Q: What does PBEsol give for monoclinic Sn₂GeSi₂₁ [Cm, monoclinic]?
A: The crystallographic density Dx is 2.946 g/cm^3, the average nearest-neighbor distance is 2.368 angstrom, the unit cell dimension a is 14.52 angstrom, the b-axis lattice constant is 11.70 angstrom, the c-axis lattice parameter is 6.738 angstrom and the conventional unit-cell parameter β is 117.5 degrees.

In the lab, SiO2 (P42/mnm) shows an optical gap of 8.75 eV (single crystal, 290 K, optical absorption threshold).
Q: What does HSE06@PBE give for SiO2 [I-4]?
A: The computed minimum vertical band gap is 7.469 eV.

Task: estimate the r2SCAN result for SnSi5 [Amm2].
Answer: average volume per atom 22.3 Å^3/atom

Task: estimate the r2SCAN result for the neutral Ti_{Nb} defect in rhombohedral Ti₄NbN₅ [R3̄m, rhombohedral] (40-site supercell, all Δμ = 0 relative to the elemental phases) (remark: doubtful: it includes the strain energy of another functional's geometry).
Answer: formation energy E_f -1.64 eV

Q: What does r2SCAN give for the rock-salt lanthanum monoantimonide(1 1 0) surface [Fm3̄m, cubic] (6.8 Å slab) (remark: doubtful: it includes the strain energy of another functional's geometry)?
A: The surface energy σ is 1.07 J/m².

Q: What does PBE give for the trigonal K₂Pb₂Si₂O₇(101̄0) surface [P3̄, trigonal] (5.0 Å slab)?
A: The ionization potential is 4.77 eV.

Q: What does WC give for the neutral V_{H} defect in a sheet of anhydrous lithium hydroxide (LiOH) (24-site supercell, all Δμ = 0 relative to the elemental phases)?
A: The formation energy E_f is 3.11 eV.

Task: estimate the LDA result for the As_{Te} defect in hexagonal manganese monotelluride (MnTe) [P6₃/mmc, hexagonal] (substituted fraction x = 1/16).
Answer: electronic DOS in a window of about ±0.4 eV centered on the Fermi energy 1.146 states/eV per atom, spin polarization around the Fermi energy -36.73 % and highest spin moment of any atom 2.637 μ_B

Task: estimate the PBE result for platinum (Pt).
Answer: electronic DOS in a window of about ±0.2 eV centered on the Fermi energy 1.870 states/eV per atom and mean Fermi speed 4.132 10⁵ m/s

Q: What does r²SCAN+D3(BJ) give for a 2D sheet of monoclinic In₂SeS [Cm, monoclinic] (N = 2 layers)?
A: The ionization potential is 5.79 eV.

Task: estimate the HSE06+D3(BJ) result for the α-potassium tetrahydridoborate(1 1 0) surface [F4̄3m, cubic] (7.1 Å slab).
Answer: computed minimum vertical band gap 6.169 eV

Task: estimate the r²SCAN+D3(BJ) result for a 2D sheet of trigonal HfPt₃Se₄Te₄ [P3m1, trigonal] (N = 2 layers).
Answer: average nearest-neighbor distance 2.598 angstrom, distance between the outermost atomic planes 8.921 angstrom and mean interlayer spacing ⟨d⟩ 5.924 angstrom

Q: What does optB88-vdW give for the Co_{Pd} defect in pyrite-type palladium diselenide (substituted fraction x = 1/8)?
A: The electronic DOS in a window of about ±0.4 eV centered on the Fermi energy is 0.582 states/eV per atom.

Task: estimate the PET-MAD-S 1.6 (machine-learned potential) result for the neutral V_{H} defect in fluorite-type lutetium dihydride (24-atom supercell, Lu-rich conditions).
Answer: formation energy E_f 0.01 eV

Q: What does PBEsol give for the Pb_{Al} defect in rhombohedral InAlSb₂ [R3m, rhombohedral] (substituted fraction x = 1/7) (remark: doubtful)?
A: The substitution energy is 0.81 eV.

Task: estimate the PBE result for the tetragonal Li₂GaPTe(1 1 0) surface [P4/mmm, tetragonal] (10.2 Å slab).
Answer: electron work function 4.59 eV

Task: estimate the PBE result for the rhombohedral GaAl₃N₄(112̄0) surface [R3̄m, rhombohedral] (7.3 Å slab).
Answer: average nearest-neighbor distance 1.975 angstrom, distance between the top and bottom atomic planes of the slab 5.885 angstrom and closest atom–atom distance 1.923 angstrom

Q: What does MACE-MPA-0 (machine-learned potential) give for monoclinic bismuth disulfide (BiS₂) [C2/m, monoclinic]?
A: The average volume per atom is 25.8 Å^3/atom.

Experiment gives LiAsSe2 (Cc) a band gap of 1.11 eV (powder).
Task: estimate the r2SCAN result for monoclinic LiAsSe₂ [C2/m, monoclinic].
Answer: computed largest energy gap near the Fermi level 0.547 eV and computed E_gap (HOMO-LUMO) 0.547 eV

Q: What does MS2 give for rhombohedral AlIn₂GaO₆ [R3, rhombohedral] (remark: doubtful: it includes the strain energy of another functional's geometry)?
A: The E_f is -2.00 eV atom⁻¹.

Task: estimate the AM05 result for rhombohedral WSiC₂ [R3m, rhombohedral].
Answer: electronic DOS in a window of about ±0.4 eV centered on the Fermi energy 0.413 states/eV per atom

Q: What does PBEsol give for monoclinic ScInGa₂Al₄P₈ [Pm, monoclinic]?
A: The effective mass of electrons is 0.60 m₀.

Q: What does PBEsol give for the trigonal TiSi₃C₄(112̄0) surface [P3m1, trigonal] (7.8 Å slab)?
A: The E_vac − E_CBM is 4.16 eV.

Task: estimate the SevenNet-0 (machine-learned potential) result for a neutral Al vacancy (site 3 of 3) in InGa2Al3N6 [P3m1] (36-atom cell, from the pure elements).
Answer: formation energy E_f 8.51 eV

In experiments on ScSb (Fm-3m), the formation enthalpy is -224 kJ/mol (298 K, direct synthesis calorimetry).
Task: estimate the PBEsol result for rock-salt scandium monoantimonide [Fm3̄m, cubic] (remark: doubtful: it includes the strain energy of another functional's geometry).
Answer: E_f -0.99 eV atom⁻¹

Q: What does PBE+D3(BJ) give for monoclinic InGaSe₂ [C2/m, monoclinic]?
A: The unit cell dimension a is 11.93 angstrom, the b-axis lattice constant is 3.968 angstrom, the c-axis lattice parameter is 9.410 angstrom, the crystallographic density Dx is 5.798 g/cm^3, the average nearest-neighbor distance is 2.585 angstrom and the conventional unit-cell parameter β is 118.2 degrees.

Task: estimate the PBE result for the cubic Fe₃Ge(1 1 1) surface [Pm3̄m, cubic] (8.3 Å slab) (remark: doubtful: it includes the strain energy of another functional's geometry).
Answer: surface energy σ 1.47 J/m²

Q: What does EAM (force field) give for orthorhombic FePd₂Pt [Fmmm, orthorhombic]?
A: The Voigt–Reuss–Hill shear modulus is 63.22 GPa, the Young's modulus E in the Hill approximation is 173.6 GPa, the frequency of the highest optical mode at Γ in the computed cell is 234.7 1/cm and the enthalpy of mixing ΔH_mix from the Pmmm end members FePd₃ and FePt₃ is 26.32 meV/atom.

Q: What does LDA give for the (11-20) surface of SnSiC2 [R3m] (6.6 Å film)?
A: The E_vac − E_CBM is 4.86 eV.

Task: estimate the LDA result for a 2D sheet of rhombohedral chromic bromide (1 monolayer).
Answer: energy of cleavage 0.24 J/m²

Q: What does LDA give for the (001) surface of HfNbO4 [P21/c] (10.6 Å film)?
A: The ionization potential is 4.10 eV.

Experimentally, ZrO2 (P42/nmc) has a volume of 11.16 Å³/atom (diffraction).
Q: What does PBE give for tetragonal zirconium(IV) oxide (ZrO₂) [P4₂/nmc, tetragonal]?
A: The average volume per atom is 11.6 Å^3/atom.